First-principles data

We ran PBEsol on K3YNb2O8 [P-3m1] and found that its elastic constant C13 is 13.90 GPa, its elastic constant C33 is 89.12 GPa, its elastic constant C44 is 11.04 GPa, its VRH Poisson's ratio is 0.281, its longitudinal sound velocity v_l (polycrystalline) is 4.484 km s⁻¹ and its transverse sound velocity v_t of the polycrystalline aggregate is 2.477 km s⁻¹.

We ran evGW@r²SCAN on trigonal Hg₂Mg₄SeTe₅ [P3m1, #156] (-0.8% uniaxial strain parallel to [112̄0]) and found that its calculated energy gap is 0.84 eV.

Experiment gives Zn2PN3 (Cmc21) a band gap of 4.2 eV (powder, N K-edge X-ray emission and absorption spectroscopy). When orthorhombic Zn₂PN₃ [Cmc2₁, #36] is calculated with MS-PBEl, the calculated energy gap is 2.72 eV.

When BaSrPdGa [R3m] is calculated with HSE06, the B_0 is 18 GPa.